Cd₄Mg₂Na₃P₅ [R3̄m, rhombohedral] was studied in hybrid DFT (HSE06), where its calculated min. direct gap equals 1.09 eV.

Within DFT (r2SCAN), SiZr₃ [Pm3̄n, cubic] is found to have a magnetization M of 0.17 μ_B/atom.

Within DFT (r2SCAN), B₂BaO₆Pd [R3̄, rhombohedral] is found to have a ρ of 4.83 g cm⁻³, an energy relative to competing phases of 30 meV/atom and an E_coh of 5.70 eV atom⁻¹.

Within HSE06+D3, CaHBr [P4/nmm] is found to have a calculated min. direct gap of 4.98 eV, a ρ of 3.66 g cm⁻³ and an energy relative to competing phases of -44 meV/atom. Measurements on it find a density of 3.41 g/cm³ (PbFCl type).

Within hybrid DFT (HSE06), Pb2XeI2F2 [I4/mmm] is found to have a calculated band gap of 3.09 eV.

Within DFT-PBE, EuLi₂S₄Si [I4̄2m, tetragonal] is found to have a formation energy of -1.37 eV atom⁻¹.

Sr(OH)2 [Cmc21] was studied in r2SCAN+rVV10, where its calculated band gap equals 4.43 eV.

α-quartz-type FeO₄P [P3₁21, trigonal] was studied in r2SCAN+U, where its average volume per atom equals 13.8 Å3/atom. In the lab, it shows a volume of 13.62 Å³/atom (173 K, diffraction).

inverse perovskite AuK₃O was studied in DD-r2SCANH with spin-orbit coupling, where its calculated band gap equals 2.09 eV.

Within DFT (r2SCAN), Na6CuPd2O6 [Cmmm] (remark: the magnetic order is undecided) is found to have a magnetization M of 0.07 μ_B/atom.

Br₃Cs₂I₃Sn [Pmn2₁, orthorhombic] was studied in r2SCAN+rVV10, where its average volume per atom equals 39.4 Å3/atom.

Within r2SCAN+U, Fe₃O₆V [P1̄, triclinic] is found to have a max. atomic moment of 3.92 μ_B, a saturation magnetic polarisation Js of 0.00 T and an energy of the lowest non-ferromagnetic order relative to the ferromagnetic state of -198 meV per magnetic atom.

Co₂ReSi₂W [Cmc2₁, orthorhombic] was studied in DFT (r2SCAN), where its formation energy equals -0.34 eV atom⁻¹.

P₃ScSr₃ [R3c, rhombohedral] was studied in r2SCAN+rVV10, where its ρ equals 3.73 g cm⁻³, its energy relative to competing phases equals 23 meV/atom and its E_coh equals 4.33 eV atom⁻¹.

CoLiSe₂ [P3̄m1, trigonal] was studied in r2SCAN+rVV10, where its ρ equals 5.68 g cm⁻³, its energy relative to competing phases equals 14 meV/atom and its E_coh equals 3.74 eV atom⁻¹.

Within DFT-PBE, Ba₂IrNiO₆ [Fm3̄m, cubic] is found to have a ρ of 7.79 g cm⁻³, an energy relative to competing phases of 48 meV/atom and an E_coh of 5.07 eV atom⁻¹.

Within r2SCAN+U, F₆Mn₅ [R3̄m, rhombohedral] is found to have a magnetization M of 0.45 μ_B/atom.

Tl3AlF6 [P-3m1] was studied in DFT-PBE, where its calculated band gap equals 3.92 eV.

Within DFT (r2SCAN), ZnBe2N2 [Pnma] is found to have a magnetization M of 0.00 μ_B/atom.

Within r2SCAN+D4, Br₂Se₂ [P2₁/c, monoclinic] is found to have an average volume per atom of 32.6 Å3/atom. Experimentally, it has a volume of 32.36 Å³/atom (diffraction).

Within DFT (r2SCAN), B₆Rh₈Y₃ [Fmmm, orthorhombic] is found to have a ρ of 8.48 g cm⁻³, an energy relative to competing phases of -4 meV/atom, an E_coh of 6.26 eV atom⁻¹ and a total density of states (TDOS) at EF of 0.24 per eV per atom.

Hf3AuO [Pm-3m] was studied in DFT-PBE, where its average volume per atom equals 17.1 Å3/atom.

BrOSb [P4/nmm, tetragonal] was studied in hybrid DFT (HSE06), where its calculated min. direct gap equals 2.91 eV.

Within DFT (r2SCAN), FeCoP [Pnma] is found to have a −ΔE for reaction with S(s) of 0.81 eV atom⁻¹.

Within PBEsol+DMFT at 600 K with a fixed double counting, paramagnetic, L12 CuNi₃ (double counting: fixed, kelvin: 600) is found to have a DMFT spectral gap in the paramagnetic state of 0.0 eV, a m*/m_band (DMFT) of 1.9, an electronic specific heat coefficient γ per formula unit from dynamical mean-field theory of 35.0 mJ/(mol K²), a max. long-lived local moment mz (DMFT, PM phase) of 0.3 μ_B and a maximum instantaneous local moment along a single axis (DMFT) of 1.02 μ_B.

cubic Br₃CsSn was studied in r2SCAN+rVV10, where its ρ equals 4.24 g cm⁻³, its energy relative to competing phases equals 6 meV/atom and its E_coh equals 3.09 eV atom⁻¹.

Within DFT (r2SCAN), K₂Se₃ [Cmc2₁, orthorhombic] is found to have a magnetization M of 0.00 μ_B/atom.

Within DFT (r2SCAN), V4IrPtB4 [Pmmm] is found to have a ρ of 10.32 g cm⁻³, an energy relative to competing phases of 67 meV/atom, an E_coh of 6.36 eV atom⁻¹ and a total density of states (TDOS) at EF of 0.72 per eV per atom.

Within hybrid DFT (HSE06), Cs₃Cu₃Sb₂ [R3̄m, rhombohedral] is found to have a calculated band gap of 1.94 eV.

AsHfMo [Pnma, orthorhombic] was studied in DFT (r2SCAN), where its shear modulus μ equals 82 GPa and its Young modulus equals 215 GPa.

TlBeF3 [Cm] (no spin) was studied in r2SCAN+rVV10, where its ρ equals 5.43 g cm⁻³ and its E_coh equals 4.66 eV atom⁻¹.

KBa4Sb3O [I4/mcm] was studied in DFT-PBE, where its formation energy equals -1.35 eV atom⁻¹.